Q: What does GGA-PBEsol give for rock-salt YSb (Fm-3m)?
A: The lattice parameter along the a axis is 6.117 Å.
In experiments on YSb (Fm-3m), a = 6.165 Å (NaCl type).

Task: estimate the r²SCAN+rVV10 result for Ba6Ge25 clathrate.
Answer: longitudinal sound velocity 3.85 km/s, shear sound velocity 2.20 km/s and Debye temperature (ΘD) 250 K
Measurements on it find a Debye temperature of 255 K (clathrate type-IX).

Q: What does LDA give for the Yb-In compound YbIn3 (#221)?
A: The heat of formation is -0.46 eV per atom.

Q: What does HSE06+D3 give for ZnNa2Ge2S6 (#9)?
A: The volume is 21.9 Å^3/atom.
Experimentally, ZnNa2Ge2S6 (Cc) has a volume of 22.68 Å³/atom (293 K, diffraction).

Task: estimate the r²SCAN0 result for Sr2YTaO6 (P21/c).
Answer: static k value 24.0
When Sr(Y0.5Ta0.5)O3 (alloy, perovskite) is measured, the static permittivity is 28 (ceramic, microwave frequency).

Q: What does HSEsol give for Th3P4-type La3Te4?
A: The Debye temperature (ΘD) is 205 K.
As measured, La3Te4 (I-43d) has a Debye temperature of 205 K (calorimetric, low-temperature heat capacity).

Q: What does HSE06+D3 give for the Au-Hf-Al compound Au2HfAl (#225)?
A: The lattice parameter along the a axis is 6.486 Å.
Experiment gives it a = 6.55 Å (Cu2AlMn type, from two-phase alloy of this nominal composition, X-ray powder diffraction).

Q: What does RPBE give for β′-AgMg?
A: The polycrystalline shear modulus G is 26.1 GPa, the aggregate Young's modulus is 68.0 GPa, the effective isotropic Poisson ratio is 0.301, the elastic stiffness constant C11 is 72.5 GPa, the elastic stiffness constant C12 is 49.1 GPa and the elastic stiffness constant C13 is 49.1 GPa.
When it is measured, the C11 is 85.35 GPa (beta', single crystal, 200 K) and the C12 is 57.65 GPa (beta', single crystal, 200 K).

Task: estimate the PBE0 result for orthorhombic antimony triselenide (#62).
Answer: lattice parameter along the a axis 12.574 Å, b 3.971 Å and c-axis length 11.827 Å
When Sb2Se3 (Pnma) is measured, a = 11.77, b = 3.962, c = 11.62 Å (diffraction, on the paper's own axes).

Q: What does r²SCANh give for Cu3Bi6S10I (#62) (on the r2SCAN structure)?
A: The calculated band gap Eg is 1.32 eV.

Task: estimate the vdW-DF3-opt2 result for Rh2TiSn (I4/mmm).
Answer: lattice parameter along the a axis 4.112 Å and c-axis length 7.340 Å

Task: estimate the r²SCAN+D4 result for Be4Si2O7(OH)2 (Cmc21).
Answer: volume 8.8 Å^3/atom
Experiment gives it a volume of 8.94 Å³/atom (diffraction).

Q: What does mBJ give for Mn3Sm2Sb4S12 (#12) (on the r2SCAN structure) (remark: 4f levels left out)?
A: The calculated band gap Eg is 1.38 eV.
Experimentally, Mn3Sm2Sb4S12 (C2/m) has an optical gap of 1.5 eV.

Q: What does rVV10 give for BaMnO3 (P63mc) (remark: in its own antiferromagnetic order)?
A: The net spin moment is 0.00 μB per atom.

Task: estimate the B3LYP result for the Sc-Cu compound ScCu2 (#139).
Answer: lattice parameter along the a axis 3.354 Å and c-axis length 8.376 Å

Task: estimate the GGA-PBE result for mercury(I) sulfate (#13).
Answer: lattice parameter along the a axis 6.297 Å, b 4.714 Å, c-axis length 8.740 Å and interaxial angle β 92.33 °
Experimentally, it has a = 6.28, b = 4.427, c = 8.367 Å (X-ray diffraction, on the paper's own axes).